Simulation summary

Crystal, Space group, System, Method, Remark, Result, measured
orthorhombic ordered GaSe0.5S0.5, #44, "two-dimensional (2D) nanosheet, 1-layer-thick film", r2SCAN meta-GGA, doubtful, electron effective mass m* 0.46 m_e, -
tetragonal CaLa2SnO, #123, "neutral vacancy on the calcium sublattice (V_Ca), 30-atom host supercell", r2SCAN meta-GGA, -, average outward breathing displacement of the defect's nearest neighbours 0.190 Å; largest atomic shift in the host crystal 0.352 Å, -
tetragonal AuAgCu2, #123, "neutral vacancy on the copper sublattice (V_Cu), 32-atom supercell, elemental reference states", vdW-DF-cx, doubtful: it includes the strain energy of another functional's geometry, E_f 0.87 eV, -
(10-10) hexagonal Nb2ZnAl3 surface, #194, 8.9 Å slab, r2SCAN meta-GGA, -, average DOS within approximately ±0.2 eV of the Fermi level 0.504 states/eV per atom, -
tetragonal Zr3Pd5, #123, -, HISS, -, average DOS within approximately ±0.4 eV of the Fermi level 0.405 states/eV per atom, -
SrSeO4, I41/a, "(001) surface, 12.1 Å film", HSE06 hybrid DFT, -, conduction band minimum below the vacuum level 2.68 eV, -
(10-10) Nb2Ni3Si Laves phase surface, -, 4.2 Å slab, HSE06 hybrid DFT, doubtful: it includes the strain energy of another functional's geometry, surface energy per unit area 2.41 J/m², -
rhombohedral CaPd4In2Sn, #166, "germanium on the tin site (Ge_Sn), x_Ge = 14.3%", DFT (PBEsol), -, average DOS within approximately ±0.4 eV of the Fermi level 0.338 states/eV per atom, -
monoclinic In2Ga2STe5, #8, "neutral vacancy on the gallium sublattice (V_Ga) (site 2 of 2), 30-atom supercell, elemental reference states", HSE06 hybrid DFT, doubtful: it includes the strain energy of another functional's geometry, E_f 2.14 eV, -
triclinic ordered Cd0.5Zn0.5O, #1, -, HSEsol, -, computed band gap 1.37 eV, -
lizardite-1T (Mg3H4Si2O9), -, "two-dimensional (2D) nanosheet, 1-layer-thick film", HSE12, -, computed lowest direct bandgap 5.241 eV, -
tetragonal NbRu3Al2, #123, -, BEEF-vdW, -, average DOS within approximately ±0.4 eV of the Fermi level 0.473 states/eV per atom, -
monoclinic Fe2Pd8Au, #12, -, HSE12, -, average DOS within approximately ±0.4 eV of the Fermi level 0.343 states/eV per atom; spin polarisation near the Fermi level -43.39 %; maximum local spin moment 3.914 μB, -
Co2SnGe, P21/c, -, DFT-LDA, -, average DOS within approximately ±0.4 eV of the Fermi level 0.872 states/eV per atom, -
LiMgCl2Br, P21/m, "(010) surface, 5.6 Å film", DFT (PBEsol), -, VBM depth below vacuum 7.08 eV, -
orthorhombic Sc2LiAgHf2Se8, #44, -, BLYP, -, electron effective mass m* 0.48 m_e, -
(001) tetragonal IrNi surface, #141, 5.6 Å slab, r2SCAN meta-GGA, -, computed band gap 0.00 eV, -
rhombohedral Mg2CdZn5O8, #160, "neutral magnesium antisite on the zinc site (Mg_Zn) (site 2 of 5), 48-atom supercell, elemental reference states", r2SCAN+D3(BJ)-ATM, -, E_f -2.47 eV, -
Mg2CdHgSe4, Cm, "(010) surface, 8.6 Å film", DFT (PBEsol), -, computed band gap 1.70 eV, -
Y8Ag2Ga, -, "(100)-oriented slab, about 8 Å thick, orientation given in the ordered crystal's axes, with cadmium in place of the outermost silver", DFT (PBEsol), -, mean NN distance 2.988 Å; thickness between the outermost atoms 6.541 Å; nearest-neighbour distance from a substitution site to the rest of the slab 2.945 Å, -
NbMo4, -, "(010)-oriented slab, t_film ≈ 9 Å, surface ∥ parent {110}_cubic, outermost Mo → W", SG4, -, WF 4.72 eV, -
(110) tetragonal ordered Sn0.8Ge0.2Te surface, #79, 13.9 Å slab, WC, -, VBM depth below vacuum 4.52 eV, -
rhombohedral Hf3Zr2C4N, #166, "neutral vacancy on the carbon sublattice (V_C) (next to 6 Hf), 30-atom host supercell", DFT (PBEsol), doubtful: it relaxed to a cell whose proportions differ from the given one's by over 8%, average DOS within approximately ±0.4 eV of the Fermi level 0.212 states/eV per atom, -
tetragonal YGe2TaO8, #119, "sulfur on the oxygen site (S_O) (site 1 of 2), x_S = 12.5%", TM, -, computed max. energy gap near E_F 2.519 eV; computed energy of the lowest unoccupied state relative to the highest occupied state 2.519 eV, -
beta-silicon nitride, #176, -, DFT (PBEsol), -, cell volume per atom 10.5 Å^3/atom, volume = 10.42 Å³/atom (diffraction)
NbW4S5Se5, Cm, "sheet, 2 layers", rVV10, "doubtful: the average over energy may be far from the value at the Fermi level itself, and can even change the other way", average DOS within approximately ±0.2 eV of the Fermi level 0.312 states/eV per atom, -
(100) orthorhombic MgCdZnS3 surface, #44, 7.9 Å slab, HSE06 hybrid DFT, -, conduction band minimum below the vacuum level 3.45 eV, -
Nb6O, C2/m, "C substituting for O, 1 in 4", SevenNet-0 (machine-learned potential), -, substitutional energy 1.01 eV, -
orthorhombic ordered Sc7Hf0.5Ti0.5, #38, "neutral vacancy on the scandium sublattice (V_Sc) (site 1 of 7), 32-atom supercell, elemental reference states", PET-MAD-S 1.6 (machine-learned potential), -, E_f 1.80 eV, -
Rb3KNa2Bi2, P3m1, "Te substituting for Bi (site 1 of 2), 1 in 8", r2SCAN meta-GGA, doubtful, net spin magnetization integrated over the cell 0.213 μB; maximum local spin moment 0.010 μB, -
fluorite-type PtSn2, -, "indium on the platinum site (In_Pt), 1 of 8 replaced", r2SCAN meta-GGA, doubtful, average DOS within approximately ±0.4 eV of the Fermi level 0.438 states/eV per atom, -
tetragonal ordered Ta0.5Nb0.5C, #129, -, DFT (PBEsol), -, average DOS within approximately ±0.2 eV of the Fermi level 0.327 states/eV per atom; modulus of rigidity (Hill average) 234.2 GPa; polycrystalline Young's modulus (Hill) 569.0 GPa; C11 624.9 GPa; C12 249.5 GPa; C13 115.0 GPa, -